SnSeS (space group P1, No. 1), (001)-plane biaxial strain: +1% / PET-OMat-S+D3(BJ) (machine-learned potential) / energy relative to the unstrained cell 1.660 meV/atom / mean in-plane stress, positive in tension 0.979 GPa
HfZrSiGeO8 (space group I-4m2, No. 119), -1.5% axial strain in the [110] direction / DFT-PBE / mean transverse strain 0.539 %
Sr2RhO4 (space group I4/mmm, No. 139) / DFT-PBEsol / formation energy -2.09 eV/atom
In2SbBi (space group R3m, No. 160), (0001)-plane biaxial strain: +1.6% / PBE+D3(BJ) / energy relative to the unstrained cell 4.196 meV/atom / mean in-plane stress, positive in tension 1.103 GPa
Ge4SSeTe2 (space group Pm, No. 6) / DFT (LDA) (remark: doubtful: the gap is so narrow that the bands may be inverted) / mean electron effective mass 0.24 m_e
Tl3Al (space group P4/mmm, No. 123) / DFT-PBE (remark: doubtful) / mean Fermi velocity 8.419 10⁵ m/s
Au3CdSn (space group P3m1, No. 156), +2.4% shear, axes [11-20] and [0001] / DFT (LDA) / density of states within about 0.2 eV of the Fermi level 0.262 states/eV per atom / energy relative to the unstrained cell 1.185 meV/atom / shear stress 0.794 GPa
2H-SiC, (0001)-plane biaxial strain: +0.75% / DFT (LDA) / volume 10.4 Å³/atom; vs lab value: unstrained SiC (P63mc): volume 10.34 Å³/atom (diffraction)
rock-salt ZnO (space group Fm-3m, No. 225) / PBE0@PBE / theoretical smallest direct gap 4.463 eV; vs lab value: ZnO (adamantine, P63mc): band gap 3.3 eV (300 K)
TaW2S3Se3, free-standing 2D crystal / DFT-PBEsol / mean distance to the nearest neighbour 2.444 Å / height between the outermost atoms 3.464 Å / lattice constant a 3.273 Å / lattice constant b 16.96 Å / mean distance from the Ta site to its 6 nearest neighbours 2.503 Å
ScAlO3 (space group Cm), -0.75% biaxial strain in the (100) plane / PET-OMat-S+D3(BJ) (machine-learned potential) / energy relative to the unstrained cell 0.865 meV/atom / mean in-plane stress, positive in tension -1.632 GPa
SiO2 (space group P6222), +2% uniaxial strain along [0001] / DFT-PBEsol / energy relative to the unstrained cell 1.655 meV/atom / uniaxial stress, positive in tension 1.971 GPa
Ge3SiO8 (space group C2/m, No. 12) / DFT-PBE / hole mass (harmonic mean over directions) 1.335 m_e
Ta2O5 (space group Pmmn, No. 59) / DFT (LDA) / density 7.770 g/cm³ / mean distance to the nearest neighbour 1.917 Å / lattice constant a 3.810 Å / lattice constant b 12.92 Å / lattice constant c 3.837 Å / shortest distance from Ta to another atom 1.889 Å; vs lab value: Ta2O5 (α, tetragonal): density 8.53 g/cm³ (X-ray)
TaC (space group P-6m2), on the lattice of WC / DFT-PBEsol / density of states at the Fermi level 0.661 states/eV per atom / mean Fermi velocity 4.516 10⁵ m/s
NaOH (space group Pbcm, No. 57) / DFT-PBE / theoretical smallest direct gap 3.466 eV
Ti3VSi8 (space group Amm2, No. 38) / DFT-r2SCAN / lattice constant a 7.112 Å / lattice constant b 3.497 Å / lattice constant c 13.36 Å / density 4.191 g/cm³ / mean distance to the nearest neighbour 2.474 Å
ZrSSe (space group P3m1) / PET-OMAD-S+D3(BJ) (machine-learned potential) / shear modulus (Hill average) 31.88 GPa / Young's modulus (Hill average) 77.98 GPa / elastic constant C11 122.8 GPa / elastic constant C12 28.35 GPa / elastic constant C13 18.37 GPa / elastic constant C33 67.11 GPa
ErHf2Zr (space group Pmm2, No. 25) / DFT-PBEsol / volume 23.0 Å³/atom
Cd4SSeTe2 (space group R3m, No. 160), biaxially strained by +4.5% in the (0001) plane, cell otherwise fixed / DFT-PBE / mean distance to the nearest neighbour 2.764 Å / shortest distance from Te to its first shell of neighbours 2.893 Å / longest distance from Te to its first shell of neighbours 2.905 Å
AlCu (space group P4/mmm, No. 123), (110)-plane biaxial strain: -2% / PET-OMAD-S (machine-learned potential) (remark: doubtful: it relaxed to a cell whose proportions differ from the given one's by over 8%) / volume 12.7 Å³/atom; vs lab value: unstrained AlCu (C2/m): volume 14.03 Å³/atom (diffraction)
hexagonal BaTiO3, (0001)-plane biaxial strain: -3% / DFT-PBEsol / theoretical band gap 1.86 eV; vs lab value: BaTiO3 (P4mm): band gap 3.2 eV (undoped)
BN (space group Fmm2, No. 42), +1.2% axial strain in the [100] direction / LDA (VWN) (remark: doubtful: it includes the strain energy of another functional's geometry) / energy relative to the unstrained cell 8.194 meV/atom
KNbO3 (space group Pm-3m, No. 221), -1.2% axial strain in the [111] direction / DFT-PBEsol (remark: without LO-TO splitting) / highest zone-center phonon frequency 498 cm-1; vs lab value: unstrained KNbO3 (cubic, Pm-3m): highest zone-centre phonon 815 cm⁻¹ (1180 K, LO3 mode, IR reflectance)
Pb4SSe3 (space group R-3m, No. 166), +2% axial strain in the [11-20] direction / DFT-PBEsol / lattice constant c 41.58 Å / density 8.169 g/cm³ / mean distance to the nearest neighbour 3.011 Å / shortest distance from S to its first shell of neighbours 2.960 Å / longest distance from S to its first shell of neighbours 2.985 Å / mean transverse strain -0.648 %
InTe (space group Fm-3m), at 4 GPa / DFT-PBEsol / volume 27.3 Å³/atom; vs lab value: InTe (Fm-3m) at ambient pressure: volume 29.22 Å³/atom (diffraction)
Sc4InYN6 (space group Cm, No. 8) / PET-OMAD-S (machine-learned potential) / shear modulus (Hill average) 126.8 GPa / Young's modulus (Hill average) 310.2 GPa / Poisson's ratio (Hill average) 0.223 / longitudinal speed of sound in a polycrystal 8.086 km/s / transverse speed of sound in a polycrystal 4.830 km/s / elastic Debye temperature 697.0 K
Li3FeO3 (space group Pnma, No. 62) / PBE+U / formation energy -2.01 eV/atom
CrVS4 (space group P-6m2, No. 187) / PBE+D3(BJ) / formation energy -0.90 eV/atom
CaMgAsI (space group Pmm2, No. 25) / DFT-PBE / volume 37.3 Å³/atom
MgZnO2 (space group P3m1), +0.8% uniaxial strain along [0001] / rigid-ion Morse (force field) / energy relative to the unstrained cell 0.179 meV/atom / uniaxial stress, positive in tension 0.594 GPa
Sr3ZrSn2O9 (space group Cmmm, No. 65), (010)-plane biaxial strain: +2% / DFT-PBEsol / theoretical band gap 2.31 eV